Calculations on the (001) AlPO₄ surface [No. 4] (film thickness 13.5 Å) with PET-MAD-S 1.6 (machine-learned potential) yield a surface energy σ of 0.97 J m⁻².

Calculations on the (001) Mg₂ZnO₃ surface [No. 71] (film thickness 4.5 Å) with PBEsol yield an E_vac − E_VBM of 3.89 eV.

With HSE06@PBE, we obtain for the (0001) β-Si₃N₄ surface [No. 176] (film thickness 7.3 Å) an EA of 3.40 eV. In experiments on Si3N4 (amorphous), the electron affinity is 2.1 eV.

With PBEsol, we obtain for Ti₄Nb₂C₃N₃ [No. 6] a mean interatomic distance between niobium and its 6 nearest neighbouring atoms of 2.185 Å.

With MACE-MPA-0 (machine-learned potential), we obtain for a germanium dopant on an aluminum site (Ge_Al) (site 1 of 2) in InGaAlAs₃ [No. 1] (substituted fraction x = 1/4) a substitution energy E_sub of 1.35 eV.

With PBE0@PBE, we obtain for neutral indium on the gallium site (In_Ga) in In₂GaAlN₄ [No. 82] (32-site supercell) a theoretical maximum gap around the Fermi energy of 2.618 eV and a theoretical HOMO-LUMO gap of 2.618 eV.

With PET-OMat-S (machine-learned potential), we obtain for Ga₂AlBN₂P₂ [No. 6] a longitudinal sound velocity vl (polycrystalline) of 7.569 km s⁻¹, a polycrystalline shear wave velocity of 4.469 km s⁻¹ and a Debye temperature ΘD from the average sound velocity of 614.5 K.

Calculations on a vanadium dopant on a tantalum site in TaFe₂ [No. 227] (substituted fraction x = 1/8) with r2SCAN yield a density of states within about 0.4 eV of the Fermi energy of 0.872 states/eV per atom, a near-EF spin polarization of 15.25 %, a net spin magnetic moment per cell of 31.33 Bohr magnetons and a maximum local spin moment of 2.098 Bohr magnetons.

With PET-OMAD-S (machine-learned potential), we obtain for Ge substituting for In in delafossite AgInO2 [R-3m] (1 in 7) a substitution energy E_sub of -0.08 eV.

With MACE-MPA-0 (machine-learned potential), we obtain for the (101̄0) PdNi surface [No. 164] (film thickness 9.2 Å) a surface energy σ of 1.45 J m⁻².

With LDA, we obtain for the (001) Sc₂GaN₃ surface [No. 139] (film thickness 13.2 Å) a theoretical smallest valence-to-conduction band gap at the same k-point of 0.170 eV.

With PBEsol, we obtain for a neutral zinc-site vacancy (V_Zn) (next to 3 S and 1 Se) in HgZnSSe [No. 156] (32-site supercell) an average outward displacement of the defect's nearest neighbors of -0.009 Å and a maximum displacement of a host atom from its unrelaxed position of 0.188 Å.

With r2SCAN, we obtain for neutral germanium on the tin site (Ge_Sn) in SnSi₂Ge₃ [No. 156] (24-site supercell) a density of states within about 0.4 eV of the Fermi energy of 0.041 states/eV per atom.

Calculations on Ta₃Fe [No. 225] with PBEsol yield an average volume per atom of 15.6 Å³/atom.

Calculations on the (0001) surface of corundum-type In2O3 [R-3c] (4.9 Å film) with HSE06@PBE yield an EA of 4.08 eV. In experiments on In2O3 (Ia-3), the electron affinity is 4.5 eV.

Calculations on a two-dimensional structure of WSTe [No. 160] (2-layer slab) with r2SCAN (remark: doubtful: the gap is so narrow that the bands may be crossed or inverted) yield a theoretical electronic band gap of 0.08 eV.

With r²SCAN+rVV10, we obtain for a two-dimensional structure of NiPS₃ [No. 12] (2-layer slab) (remark: not the ground state) an EA of 4.91 eV.

Calculations on the (110) surface of WNi4 [I4/m] (4.0 Å film) with vdW-DF yield a WF of 4.04 eV.

Calculations on Ga₅P₄As [No. 82] with PBE yield an average volume per atom of 21.4 Å³/atom.

With LDA, we obtain for the (101) γ-TiAl surface (film thickness 4.6 Å) a density of states within about 0.2 eV of the Fermi energy of 1.635 states/eV per atom.

With PET-MAD-S 1.6 (machine-learned potential), we obtain for the (100) Ruddlesden-Popper Ba₂ZrS₄ surface (film thickness 4.9 Å) a surface energy σ of 0.44 J m⁻².

With PBE+D3(BJ), we obtain for a two-dimensional structure of BiNbC₂ [No. 160] (2-layer slab) a cleaving energy of 0.60 J m⁻².

With r2SCAN, we obtain for rock-salt CeTe a density of states within about 0.2 eV of the Fermi energy of 3.716 states/eV per atom, a mean carrier speed at the Fermi energy of 0.993 10⁵ m/s, a near-EF spin polarization of 82.26 % and a maximum local spin moment of 0.887 Bohr magnetons. Measurements on CeTe (Fm-3m) find an ordered moment of 0.2 μB (NaCl structure, for Ce).

With SCAN, we obtain for a two-dimensional structure of InGaSe₂ [No. 186] (3-layer slab) (remark: doubtful) an EA of 4.24 eV.

Calculations on the (010) HgP₄ surface [No. 14] (film thickness 15.6 Å) with r2SCAN yield a surface energy σ of 0.73 J m⁻².

With PBEsol, we obtain for a sheet of CrBr3 a maximum local spin moment of 2.850 Bohr magnetons.

Calculations on a mercury dopant on a silver site (Hg_Ag) (10-fold site) in beta-Ag₂Se (substituted fraction x = 1/16) with r2SCAN yield a cell length a of 4.481 Å, a unit-cell edge length b of 7.123 Å, a lattice constant c of 7.694 Å, an average of the 10 shortest interatomic distances from the doping site of 3.089 Å and a relative change in volume per atom of 1.731 %.

With PBE+D3(BJ), we obtain for La₂TeI₂ [No. 166] an average volume per atom of 37.3 Å³/atom.

Calculations on a neutral oxygen-site vacancy (V_O) (site 6 of 6) in HfZr₃O₈ [No. 25] (24-site supercell) with r2SCAN yield a maximum displacement of a host atom from its unrelaxed position of 0.121 Å.

With PBE+D3(BJ), we obtain for a two-dimensional structure of SiSSe (remark: doubtful) an EA of 5.18 eV.

With PBE, we obtain for EuCo₂Si₂ [No. 139] a theoretical electronic band gap of 0.00 eV. Experiment gives EuCo2Si2 (I4/mmm) a band gap of 0 eV (a metal, no gap).

Calculations on the (010) CoPt₂Ni₂ surface [No. 44] (film thickness 7.2 Å) with PBEsol yield a density of states within about 0.2 eV of the Fermi energy of 1.341 states/eV per atom, a near-EF spin polarization of -66.59 % and a maximum local spin moment of 2.021 Bohr magnetons.